When WVN2 (No. 44) is calculated with DFT (r2SCAN), the enthalpy of formation is -0.86 eV atom⁻¹.
When the (11-20) surface of AgCo (No. 166) (5.4 Å film) is calculated with WC, the density of states N(E) averaged over approximately EF ± 0.2 eV is 1.251 states/eV per atom, the spin polarisation near the Fermi level is -73.26 % and the max. atomic spin moment ms is 1.931 Bohr magnetons.
When the (1 1 0) surface of GaAs (12.1 Å film) is calculated with DFT (PBEsol), the CBM depth below vacuum is 4.11 eV. In experiments on it, the electron affinity is 4.07 eV (single crystal, (110) face, photoelectric threshold minus gap).
When rubidium-site barium in MnRb2S2 (No. 72) (12.5% Ba) is calculated with LDA+U (remark: doubtful: the moment doesn't fit the electron count, so bands are partly filled on this k-mesh), the net spin magnetisation per cell is 19.11 Bohr magnetons and the max. atomic spin moment ms is 4.398 Bohr magnetons.
When a neutral nitrogen vacancy defect (next to 3 Al, 1 In and 2 Sc) in Al2InScN4 (No. 10) (32-atom cell, from the pure elements) is calculated with DFT (PBEsol), the defect formation enthalpy ΔHf is 3.46 eV.
We ran RPBE on Al2In2PAs3 (Pm) and found that its formation energy referenced to the Pm phases of In4PAs3 and Al4PAs3 is 15.50 meV atom⁻¹.
We ran HSE06@PBE on the (010) surface of LiInSe2 (Pna21) (4.2 Å film) and found that its computed smallest valence-to-conduction band gap at the same k-point is 3.241 eV. In the lab, bulk LiInSe2 (Pna21) shows a band gap of 2.83 eV (300 K, UV-vis-NIR transmission).
When the (0 0 1) surface of CrF2 (No. 14) (4.7 Å film) is calculated with DFT (PBEsol), the max. atomic spin moment ms is 2.994 Bohr magnetons.
When Ti2NiMnO6 (No. 146) is calculated with PBEsol+U (remark: not the ground state), the max. atomic spin moment ms is 4.643 Bohr magnetons.
We ran r2SCAN+D3(BJ) on tetragonal SnBaF4 and found that its computed width of the largest electronic gap close to EF is 3.828 eV and its computed gap between the highest occupied and lowest unoccupied levels is 3.828 eV.
When Ruddlesden-Popper PbBa2O4 is calculated with DFT (PBEsol), the a is 4.323 Å, the c-axis length is 13.26 Å, the calculated density is 7.317 g/cm^3, the mean distance to the closest neighbouring atom is 2.275 Å and the smallest interatomic separation is 2.160 Å. When PbBa2O4 (I4/mmm) is measured, a = 4.296, c = 13.3 Å (K2NiF4 type) and the density is 7.34 g/cm³ (tetragonal).
When Pb2SSe (No. 166) is calculated with DFT (PBEsol) (remark: doubtful: it includes the strain energy of another functional's geometry), the enthalpy of formation is -0.54 eV atom⁻¹.
We ran DFT (r2SCAN) on the (11-20) surface of CuPt-ordered Ga2PAs (R3m) (9.8 Å film) and found that its mean distance to the closest neighbouring atom is 2.364 Å, its slab thickness d between the centres of the outermost atoms is 8.465 Å and its smallest interatomic separation is 2.315 Å.
We ran PBE+D3(BJ) on an ultrathin sheet of 2H-NbS2 (No. 194) (1 layer) and found that its cleaving energy is 0.52 J m⁻².
We ran DFT (PBE) on the (010) surface of Mg3CdO4 (C2/m) (6.2 Å film) and found that its mean distance to the closest neighbouring atom is 2.032 Å, its slab thickness d between the centres of the outermost atoms is 4.775 Å and its smallest interatomic separation is 1.970 Å.
When HgCd2Se2S (No. 156) is calculated with PET-OMat-S (machine-learned potential), the enthalpy of formation is -0.48 eV atom⁻¹.